DFT results

| formula | symmetry | system | method | calculated minimum direct band gap [eV] | experiment |
|---|---|---|---|---|---|
| GaAl2BN4 | I-42m, No. 121 | (001) in-plane biaxial strain of -3% | r2SCANh | 4.581 | - |
| chalcopyrite CuInS2 | I-42d | +3% biaxial strain in the (001) plane | HSEsol | 0.986 | unstrained CuInS2 (I-42d): band gap 1.5 eV (optical absorption and thermoreflectance) |
| Pb5SnTe6 | C2/m, No. 12 | - | PBEsol | 0.390 | - |
| ordered AlP0.6Sb0.4 | R3m, No. 160 | - | HISS | 1.686 | - |
| cubic Na3PSe4 | - | - | HSE06 | 2.213 | - |
| AlBP2 | R3m, No. 160 | 8 GPa | PBE0 | 3.168 | - |
| CdI2-type GeI2 | - | (0001) in-plane biaxial strain of -0.75% | HSE06 | 2.637 | unstrained GeI2 (P-3m1): band gap 2.59 eV (optical measurement) |
| CuGaCl4 | I-4 | -1% biaxial strain in the (001) plane | DD-r2SCANH | 5.558 | - |
| chalcopyrite AgInTe2 | - | 0.5 GPa | HSE06 | 1.010 | AgInTe2 (I-42d) at ambient pressure: smallest direct gap 1.12 eV (300 K, absorption) |
| BI3 | P6_3/m, No. 176 | 8 GPa | DD-RSH-CAM | 3.000 | - |
| BeZn4S3Te2 | R3m | - | N12-SX | 1.498 | - |
| HfSnPtSe6 | R3 | - | r2SCAN+D3(BJ) | 1.399 | - |
| Sn2GeSi | P-4m2 | -1% biaxial strain in the (001) plane | r²SCAN | 0.324 | - |
| BeCd3SeTe3 | Cm, No. 8 | - | HSE06 | 1.648 | - |
| Ag2HgSnS2Se2 | Fmm2, No. 42 | (001) in-plane biaxial strain of -1.2% | PBEsol0 | 1.119 | - |
| Mg2SiO4 | Cmc2_1, No. 36 | - | HSE12 | 7.321 | Mg2SiO4 (forsterite, Pnma): optical gap 7.5 eV (single crystal, onset of absorption, possibly excitonic, band gap may be higher, optical transmission) |